Simulation summary

trigonal Li$_2$Sr$_4$Mg$_6$N$_7$ (P3m1, No. 156) by r2SCAN+rVV10 => formation energy per atom -0.81 eV/atom
KSrCrF6 (P63) by r2SCAN+U => formation energy per atom -3.46 eV/atom
monoclinic CoRuSe$_4$ (P2$_1$/c, No. 14) by r²SCAN => formation energy per atom -0.41 eV/atom
tetragonal Ge$_2$MoO$_6$ (P4$_2$/mnm, No. 136) by r2SCAN+U => formation energy per atom -1.93 eV/atom
tetragonal Cs$_2$BiClF$_4$ (P4/mmm, No. 123) by r²SCAN => formation energy per atom -2.61 eV/atom
orthorhombic CuMnRhO$_4$ (Imma, No. 74) by r²SCAN => formation energy per atom -1.33 eV/atom
tetragonal HfTa$_4$As$_4$ (I4/m, No. 87) by r²SCAN => formation energy per atom -0.57 eV/atom
tetragonal ZrNi$_2$P$_2$ (I4/mmm, No. 139) by r²SCAN => formation energy per atom -0.91 eV/atom
hexagonal ZrNbN$_2$ (P6$_3$/mmc, No. 194) by r²SCAN => formation energy per atom -1.53 eV/atom
hexagonal LaPO$_4$ (P6$_2$22, No. 180) by r2SCAN+rVV10 => formation energy per atom -3.29 eV/atom; vs measured: LaPO4 (P21/c): formation enthalpy = -1994 kJ/mol (powder, 298 K, oxide melt solution calorimetry)
cubic Ni$_3$Ga (Fm$\bar{3}$m, No. 225), ISPIN = 1 by r²SCAN => formation energy per atom -0.22 eV/atom
Zr2MnCo2Ga (R-3m) by r²SCAN => formation energy per atom -0.32 eV/atom
TiV2B4C (P63/mmc) by r²SCAN => formation energy per atom -0.81 eV/atom
orthorhombic Rb$_2$Ba$_2$Bi$_4$O$_{11}$ (Pmm2, No. 25) by r²SCAN => formation energy per atom -1.69 eV/atom
paracostibite CoSbS by r²SCAN => formation energy per atom -0.37 eV/atom
tetragonal HfTiTe (P4/nmm, No. 129) by r2SCAN+rVV10 => formation energy per atom -0.56 eV/atom
W7Rh2Sn (P4/mmm) by PBE => formation energy per atom 0.00 eV/atom
trigonal Sc$_2$O$_2$S (P$\bar{3}$m1, No. 164) by r²SCAN => formation energy per atom -3.33 eV/atom; vs measured: Sc2O2S (hexagonal, P63/mmc): formation enthalpy = -1828 kJ/mol (298 K)
BiOBr (Pnma) by PBE => formation energy per atom -1.04 eV/atom; vs measured: BiOBr (P4/nmm): formation enthalpy = -297 kJ/mol
trigonal Bi$_2$CdO$_6$ (P$\bar{3}$1m, No. 162) by r2SCAN+rVV10 => formation energy per atom -1.02 eV/atom
rhombohedral Ti$_4$H$_5$ (R$\bar{3}$m, No. 166) by r²SCAN => formation energy per atom -0.43 eV/atom
orthorhombic PdPt$_2$I$_6$ (Pnnm, No. 58) by r2SCAN+rVV10 => formation energy per atom -0.16 eV/atom
orthorhombic K$_2$Se$_3$ (Cmc2$_1$, No. 36) by HSEsol => formation energy per atom -0.89 eV/atom
monoclinic Hf$_4$CuSi$_4$ (C2/m, No. 12) by r²SCAN => formation energy per atom -0.79 eV/atom
LiAlSi3O8 (P1) by r²SCAN => formation energy per atom -3.00 eV/atom
orthorhombic Rb$_5$Cu$_4$O$_9$ (Immm, No. 71) by r²SCAN => formation energy per atom -1.06 eV/atom
HgTiO3 (R3c) by LDA => formation energy per atom -2.19 eV/atom
rhombohedral TlSbTe$_2$ (R$\bar{3}$m, No. 166) by r2SCAN+rVV10 => formation energy per atom -0.25 eV/atom
Cd(OH)2 (P31m) by r2SCAN+D3 => formation energy per atom -1.14 eV/atom; vs measured: Cd(OH)2 (hexagonal, P-3m1): formation enthalpy = -561 kJ/mol (298 K)
monoclinic PN$_2$H (C2, No. 5) by PBE => formation energy per atom -0.31 eV/atom
LiBaScP2 (I-4m2) by HSEsol => formation energy per atom -1.26 eV/atom
triclinic PdReCl$_6$ (P$\bar{1}$, No. 2) by r2SCAN+rVV10 => formation energy per atom -0.78 eV/atom